How well do first-principles methods describe C4H10ClNO2 (P21/c)?

Volume. Calculations give 8.74 Å³/atom with r2SCAN+rVV10. Measurements give 9.06 Å³/atom (123 K, diffraction) and 9.54 Å³/atom (150 K, diffraction).